First-principles data

Within MACE-MPA-0 (machine-learned potential), WCrO6 [P4/mmm] is found to have an average volume per atom of 14 Å^3/atom.
Within LDA, SiGe [Pmma] (remark: without LO-TO splitting) is found to have a top zone-centre optical mode of 486 cm⁻¹. Measurements on Si0.5Ge0.5 (diamond-type random alloy, Fd-3m) find a highest zone-centre phonon of 490 cm⁻¹ (film, 300 K, Raman scattering).
CaCdO2 [P4/mmm] (+2.4% biaxial strain in the (001) plane) was studied in PET-OMAD-S (machine-learned potential), where its strain energy Es equals 10.29 meV per atom and its mean in-plane normal stress in the tension-positive convention equals 4.905 GPa.
Within r2SCAN, PbSiC2 [P3m1] is found to have a calculated E_gap of 0.5 eV.
Within PBE+U, VSbO3 [Cc] is found to have a max. atomic spin moment ms of 1.900 Bohr magnetons.
ZnIr2Si2 [P-3m1] was studied in PET-MAD-S 1.6 (machine-learned potential), where its lowest optical phonon frequency at Γ (imaginary shown as negative) equals 112.4 cm⁻¹.
ZnBeSeTe [P3m1] was studied in PBEsol, where its formation energy from the elements equals -0.4 eV/atom.
spinel Ga2MgO4 [Fd-3m] (under an applied pressure of 6 GPa) was studied in r2SCAN, where its average volume per atom equals 10 Å^3/atom.
Within r2SCAN, Pb3Pd8Si [P-6m2] (under an applied pressure of 4 GPa) is found to have a relative change in volume ΔV/V0 of -2.965 %.
Within PET-MAD-S 1.6 (machine-learned potential), Ta2WCN2 [Pm] is found to have a lowest optical phonon frequency at Γ (imaginary shown as negative) of 143.6 cm⁻¹.
Within SevenNet-0+D3(BJ) (machine-learned potential), cubic spinel Zn2GeO4 [Fd-3m] is found to have an average volume per atom of 11 Å^3/atom. In experiments on Zn2GeO4 (R-3), the volume is 13.41 Å³/atom (diffraction).
Within PBE, VCuKN2 [P-4m2] (+1% [110] uniaxial strain) is found to have a density of states N(E) averaged over approximately EF ± 0.2 eV of 0.344 states/eV per atom, a degree of spin polarisation around EF of 66.76 % and a max. atomic spin moment ms of 0.940 Bohr magnetons.
ordered Hf0.5Zr0.5WRe [Imm2] was studied in PBE, where its average volume per atom equals 18 Å^3/atom.
Within PBEsol, ordered GaAs0.8Sb0.2 [Cm] (+3% [010] uniaxial strain) (remark: doubtful: the gap is so narrow that the bands may be crossed or inverted) is found to have a calculated E_gap of 0.1 eV.
Within HSEsol, ordered Sc0.5Ga0.5N [P3m1] (+4.5% biaxial strain in (11-20), no Poisson relaxation) is found to have a calculated E_gap of 2.8 eV.
Within PBE, InNi21CoSi6 [F-43m] is found to have a net spin moment of 0.1 μ_B/atom.
FeCo3 [Pm-3m] was studied in PBEsol, where its formation energy from the elements equals 0.0 eV/atom.
Within HSE06, GeSb2S2Te2 [Imm2] is found to have a calculated E_gap of 0.0 eV.
Within PBEsol, AlIn2P2As [I-4m2] is found to have an a-axis lattice constant of 4.104 Å, a lattice parameter c of 17.41 Å, a D_calc of 4.455 g/cc and a nearest-neighbor distance averaged over all atoms of 2.484 Å.
Within EAM (force field), Ta6AuAg [Pm-3] is found to have a bulk elastic modulus of 175 GPa.
MnInO3 [P6_3/mmc] (collinear AFM, moments changing sign from one (0001) plane to the next) was studied in r2SCAN (remark: doubtful: it includes the strain energy of another functional's geometry), where its ΔE vs. FM start equals 7.06 meV per Mn atom.
CdPbO2 [P21/m] (on the lattice of CdSnO2) was studied in PBE+D3(BJ), where its nearest-neighbor distance averaged over all atoms equals 2.195 Å and its average of the 4 shortest interatomic distances from the Pb site equals 2.289 Å.
Within r2SCAN, NbTa2PS10 [Pmm2] is found to have a density of states N(E) averaged over approximately EF ± 0.4 eV of 0.387 states/eV per atom.
Within TPSS, PtRu [R-3m] (+0.5% (0001) biaxial strain) is found to have an average volume per atom of 15 Å^3/atom.